Calculated properties

compound, symmetry, case, method, remark, result, experimental value
perovskite KNiF3, -, -, LAK, -, Ni spin moment 1.72 μ_B, "ordered moment = 2.2 μB (cubic, for Ni, 4.2 K)"
tetragonal BiOCl, P4/nmm, -, DFT (LDA), -, ω_max(Γ) with LO-TO splitting 533 cm^-1, -
Bi6Cu3S10I, Pnma, on the r2SCAN structure, mBJ, -, calculated band gap E_g 0.92 eV, -
L21 Pd2HfGa, -, -, revPBE+D3, -, a-axis lattice constant 6.328 Å, -
orthorhombic ZnAs, -, on the r2SCAN structure, G0W0 from HSE06, -, calculated band gap E_g 0.97 eV, band gap = 0.9 eV (diffuse reflectance)
TiOBr, "Pmmn, No. 59", -, optB88-vdW, -, formation energy per atom -2.31 eV/atom, -
cubic spinel Ge3N4, -, -, PBE0, -, calculated band gap E_g 4.21 eV, -
Ce3Al, "P63/mmc, No. 194", -, r2SCAN+D4, -, longitudinal elastic wave velocity 3.12 km/s; speed of sound (shear) 1.80 km/s; Debye temperature 197 K, -
wurtzite CdSe, -, -, r2SCAN+D3, "of the electrons alone, at long wavelengths", index of refraction 2.52; birefringence 0.0166, "refractive index = 2.45, size of the birefringence = 0.019 (single crystal, positive uniaxial)"
B2 IrAl, Pm-3m, -, optB86b-vdW, -, formation energy per atom -0.93 eV/atom, "formation enthalpy = -185 kJ/mol, or -0.961 eV per atom (give or take 0.018, by direct synthesis calorimetry)"
antifluorite K2O, -, -, HSE06+D3, -, atomic volume 20.2 Å³/atom, volume = 22.22 Å³/atom (diffraction)
SrMgSnSe4, Fdd2, on the r2SCAN+rVV10 structure, "G0W0 and the Bethe-Salpeter equation, for the lowest exciton, which may be dark or indirect", "only a floor, since the binding energy is only a ceiling", calculated optical bandgap 3.15 eV, SrMgSnSe4 (orthorhombic): band gap = 1.8 eV
Bi2ZnB2O7, "Pba2, No. 32", -, r2SCAN0, "of the electrons alone, at long wavelengths", index of refraction 1.97; birefringence 0.0615, -
wurtz-kesterite Li2ZnSnSe4, -, on the r2SCAN structure, G0W0 from r2SCAN, -, calculated minimum vertical gap between the valence and conduction bands 3.15 eV, band gap = 1.87 eV (monoclinic)
CuSCN, Pbca, -, hybrid DFT (HSE06), -, formation energy per atom 0.14 eV/atom, -
cubic ZnSe, -, -, HSEsol, -, c33 93.3 GPa; c44 41.5 GPa; c66 41.5 GPa, "C44 = 40.7 GPa (cubic, single crystal, 298 K)"
CoP3, Im-3, -, PBE+U, -, c33 306 GPa; c44 110 GPa; c66 110 GPa, -
K2Sn2S5, "C2/c, No. 15", on the r2SCAN+rVV10 structure, G0W0 from r2SCAN, -, calculated minimum vertical gap between the valence and conduction bands 3.00 eV, -
zircon-type ZrSiO4, -, -, HSEsol, -, ε_s 11.6, "static permittivity = 12 (zircon, 293 K)"
antifluorite K2Se, Fm-3m, on the r2SCAN+rVV10 structure, G0W0 from r2SCAN, -, calculated minimum vertical gap between the valence and conduction bands 4.18 eV, -
cubic Laves phase NbCr2, -, -, revPBE+D3, -, c33 329 GPa; c44 75.5 GPa; c66 75.5 GPa, -
tetragonal Na3PS4, -, -, optB88-vdW, without LO-TO splitting, top zone-centre optical mode 528 cm^-1, "highest zone-centre phonon = 570 cm⁻¹ (powder, 100 K, Raman)"
Bi2O2Se, "I4/mmm, No. 139", -, PBE0, -, formation energy per atom -0.92 eV/atom, "formation enthalpy = -438 kJ/mol (give or take 0.035, at 298 K, from decomposition pressures)"
BiSeI, "Pnma, No. 62", -, SCAN, -, a-axis lattice constant 8.879 Å; unit-cell edge length b 4.235 Å; unit-cell edge length c 11.009 Å, "a = 8.707, b = 4.22, c = 10.584 Å (on the paper's own axes)"
NaGe3P3, "Pmc21, No. 26", -, HSE06+D3, -, formation energy per atom -0.20 eV/atom, -
Ba3P3O10Cl, "Pca21, No. 29", -, B3LYP, -, formation energy per atom -2.91 eV/atom, -
MnSiO3 clinopyroxene, -, -, optB88-vdW, -, calculated minimum vertical gap between the valence and conduction bands 1.94 eV, -
Magnéli phase V4O7, -, -, r2SCAN+D4, -, longitudinal elastic wave velocity 8.38 km/s; speed of sound (shear) 4.31 km/s; Debye temperature 665 K, Debye temperature = 729 K
Ni2TiSn, "Fm-3m, No. 225", -, r2SCAN+rVV10, -, formation energy per atom -0.46 eV/atom, "formation enthalpy = -187 kJ/mol (298 K, direct reaction calorimetry)"
YNi2B2C, "I4/mmm, No. 139", -, r2SCAN+D3, -, longitudinal elastic wave velocity 7.05 km/s; speed of sound (shear) 3.66 km/s; Debye temperature 550 K, "Debye temperature = 525 K (body-centred tetragonal borocarbide, single crystal, from elastic constants, resonant ultrasound spectroscopy)"
KV4O10, "Cmcm, No. 63", -, RPBE, it relaxed far from the starting structure, atomic volume 16.7 Å³/atom, volume = 13.26 Å³/atom (diffraction)
gamma-WO3, -, on the r2SCAN structure, QSGW with the vertex, -, calculated minimum vertical gap between the valence and conduction bands 3.82 eV, "smallest direct gap = 3.5 eV (direct optical gap, photoelectrochemical)"